DFT results

SbTeI [C2/m] | revTPSS | a: 14.168 angstrom | length of lattice vector b: 4.225 angstrom | cell parameter along the c axis: 9.334 angstrom | β: 129.68 °; vs measured: a = 13.698, b = 4.229, c = 9.191 Å (monoclinic, single crystal, single-crystal XRD, on the paper's own axes)
Au₂Ga₂SSe₃ [C2] | DFT (r2SCAN) | Vzz(Au): -38.6 ×10²¹ V/m² | Au quadrupolar asymmetry parameter ηQ: 0.26 | magnitude of e²qQ/h at the Au site: 511 MHz | highest Au NQR frequency: 258 MHz
Ti2FeAs [P21/m] | r2SCAN+SOC | magnetocrystalline anisotropy constant: 0.23 MJ/m³ | magnetocrystalline energy: 0.086 meV per magnetic atom
AlFe₂Ni [P4/mmm] | r2SCAN+SOC | orbital contribution to the Fe magnetic moment with spins oriented along the c axis: 0.049 μB | local orbital moment on Fe for spin quantisation along the a axis: 0.049 μB
Pt₉TaTi₂ [P4/mmm] | r2SCAN+SOC | magnetocrystalline anisotropy constant: -0.26 MJ/m³ | magnetocrystalline energy: -0.15 meV per magnetic atom
Cs₄O₅Ru [C2] | DFT (r2SCAN) | largest sphere-integrated spin magnetisation: 0.87 μB
MnRh₂Ta [I4/mmm] | r2SCAN+SOC | orbital contribution to the Mn magnetic moment with spins oriented along the c axis: 0.004 μB | local orbital moment on Mn for spin quantisation along the a axis: 0.008 μB
GeNi₄V [C2/m] | r2SCAN+SOC | V orbital moment for magnetization along [3 0 2̄]: 0.007 μB | μ_orb of V (spins ∥ [0.77 0 1]): 0.000 μB
AuN₂STi₄ [P6̄m2], 197Au Mössbauer spectrum | DFT (r2SCAN) | ΔEQ(Au): -3.88 mm/s | Vzz(Au): -36.6 ×10²¹ V/m² | Au quadrupolar asymmetry parameter ηQ: 0.00
Ga₄La₅Sc₄ [I4/m] | DFT (r2SCAN) | interstitial electron count per f.u.: 0.27
InPt₂SbZr₂ [I4̄2d] | DFT (r2SCAN) | polaron effective mass mp* (holes): 1.1 m₀
MgO₇Se₂ [P1̄], temperature: 300 K | DFT (r2SCAN) | κ-weighted median phonon group velocity for transport along the most conductive direction: 1.9 km/s | median phonon scattering time for heat-carrying modes in the direction of best heat conduction: 7.1 ps
Ge₄HfLa₂Pt₃ [P4̄m2] | DFT (r2SCAN) | stiffness coefficient c44: 18.3 GPa
AgCuCdSnSe4 [I-4], Gd on Cd's site, in the growth that favours it most | r2SCAN+rVV10 with HSE06 band edges | E_f(q = +1, EF = E_VBM): 0.93 eV | E_f(q = 0, EF = E_VBM): 1.53 eV
alpha-Al₂O₃, (Cl_O–La_Al) defect complex | hybrid DFT (HSE06) | E(+2/+1) - E_VBM: 0.58 eV | E_CBM - E(+2/+1): 7.53 eV
copper aluminum diselenide (101) [I4̄2d]/YAG(110) [Ia3̄d] interface | r2SCAN+rVV10 | work of separation W_sep: 1.25 J m⁻² | interfacial dipole shift: 1.17 eV
ScAu2Sn [Cmcm] | DFT (r2SCAN) | Vzz(Au): 12.5 ×10²¹ V/m² | Au quadrupolar asymmetry parameter ηQ: 0.48
C10H16Eu2Mo4N2O22 [P1] | r2SCAN+U+rVV10 | crystallographic density Dx: 3.49 g/cm3
Al₃IrMg₂ [R3̄m], 193Ir Mössbauer spectrum | DFT (r2SCAN) | ΔEQ(Ir): -0.93 mm/s | Vzz(Ir): -6.01 ×10²¹ V/m² | Ir quadrupolar asymmetry parameter ηQ: 0.00
Ba3ZnON2 [P4/mmm], C on N's site | r2SCAN with HSE06 band edges | classical hole capture barrier (q = -1): 0.11 eV
Ca₆F₃N₂O [C2/m] | r2SCAN shifted to the HSE06 gap | refractive index at 589 nm approximately along c*: 1.65 | n (λ = 589 nm, E at 7° to a): 1.98 | refractive index for 589 nm light polarised at an angle of 3° to the b-axis: 2.28
zinc(0001) on an α-cristobalite-type silica(001) substrate | r2SCAN+rVV10 | interfacial distance: 2.72 angstrom
Ca₂Ge₄IrPd₃ [P4̄m2] | DFT (r2SCAN) | magnitude of e²qQ/h at the Ir site: 11.3 MHz | highest Ir NQR frequency: 5.66 MHz
La₃NiPd [C2/m] | DFT (r2SCAN) | free-carrier plasma frequency: 1.84 eV | rms Fermi velocity ⟨v_F²⟩^(1/2): 2.24 ×10⁵ m/s | resistivity–mean free path product (ρλ): 35.5 ×10⁻¹⁶ Ω m² | ħω_p,min: 1.56 eV | maximum plasma frequency: 2.11 eV | ρλ product along the best axis: 27.6 ×10⁻¹⁶ Ω m²